formula, symmetry, method, remark, bulk modulus B [GPa], observed
BiGaHf₂Pt₂, "P4̄m2, tetragonal", PET-OMat-S+D3(BJ) (machine-learned potential), -, 149, -
FeIr₂PdTi₂Zn₂, "P4̄m2, tetragonal", HSE06 hybrid DFT, -, 214, -
Sr3NiO, Pm-3m, DFT (PBEsol), -, 45, -
MnTe, "P6₃/mmc, hexagonal", DFT (PBEsol), not the ground state, 45, "MnTe (F-43m): bulk modulus = 37 GPa (film, from Brillouin-scattering elastic constants)"
CaPd₃Si₂, "P6/mmm, hexagonal", SevenNet-l3i5 (machine-learned potential), -, 123, -
CuHfZr₂, "P4/mmm, tetragonal", DFT-LDA, -, 130, -
AlPt₅, "P4/mmm, tetragonal", r2SCAN meta-GGA, -, 247, -
Al₃Ga₂In₂Sb₇, "R3m, rhombohedral", PET-OMat-S (machine-learned potential), -, 43, -
CrCuGa₂Hf₂Ir₂, "P4̄m2, tetragonal", MACE-MPA-0 (machine-learned potential), -, 180, -
BiCsGe, "P6₃mc, hexagonal", PET-OMat-S (machine-learned potential), -, 17, -
Cr₃N₄V₄W, "Amm2, orthorhombic", MACE-MPA-0 (machine-learned potential), -, 152, -
VNiGe, P4/nmm, MACE-MPA-0 (machine-learned potential), -, 162, -
NaO₂Tb, "Imma, orthorhombic", SevenNet-0 (machine-learned potential), -, 103, -
BCuHgTe₄Zn, "I4̄, tetragonal", PET-OMAD-S (machine-learned potential), -, 57, -
Ag₂MgSc₄Zn, "R3̄m, rhombohedral", PET-OMat-S (machine-learned potential), -, 68, -
Ga4Bi3N, Pm-3m, r2SCAN meta-GGA, -, 60, -